First-principles data

PBE predicts that ordered Sc$_{0.25}$Al$_{0.25}$In$_{0.5}$N [P2/m] (-1% equibiaxial strain in (001)) has a volume of 11.4 Å³ per atom.

PW91 predicts that SiO$_{2}$ (silica) [C2/c] (remark: doubtful) has a harmonic mean of the directional hole effective masses of 2.610 m₀.

HSE06@PBE gives RbGeI3 [Pm-3m] (at 1 GPa) a computed energy band gap of 0.94 eV.

PBEsol gives ordered Hf$_{0.75}$Ti$_{0.25}$B [Cmmm] an average DOS within approximately ±0.2 eV of the Fermi level of 0.531 states/eV per atom.

SevenNet-0 (machine-learned potential) predicts that rutile (titanium dioxide) (+3.6% equibiaxial strain in (001)) has a volume of 11.2 Å³ per atom. In experiments on unstrained TiO2 (P42/mnm), the volume is 10.39 Å³/atom (diffraction).

r2SCAN predicts that cubic VFeSb has a lowest zone-center optical phonon frequency (negative if imaginary) of 222.9 cm^-1.

PBE+D3(BJ) predicts that RbPb$_{2}$I$_{5}$ [I4/mcm] (remark: doubtful: it includes the strain energy of another functional's geometry) has a heat of formation of -1.15 eV/atom.

rev-vdW-DF2 predicts that h-boron nitride (sheared by +1.8% between the [1$\bar{1}$00] and [11$\bar{2}$0] axes) (remark: doubtful) has a harmonic mean of the directional hole effective masses of 0.960 m₀.

rev-vdW-DF2 predicts that ZrPtSe$_{4}$ [P2/m] has a Voigt–Reuss–Hill shear modulus of 19.70 GPa, a polycrystalline Young's modulus (Hill) of 49.81 GPa and a Poisson's ratio (Voigt–Reuss–Hill average) of 0.264.

PBEsol predicts that Pb$_{6}$O [P$\bar{3}$1c] (-1% equibiaxial strain in (0001)) has a volume of 26.3 Å³ per atom.

PBEsol gives PbHfTa$_{2}$Se$_{8}$ [Cm] a volume of 28.0 Å³ per atom.

rigid-ion Morse (force field) gives tetragonal strontium zirconate [I4/mcm] (-1.2% equibiaxial strain in (001)) a volume of 13.9 Å³ per atom. Measurements on unstrained SrZrO3 (Pnma) find a volume of 13.79 Å³/atom (diffraction).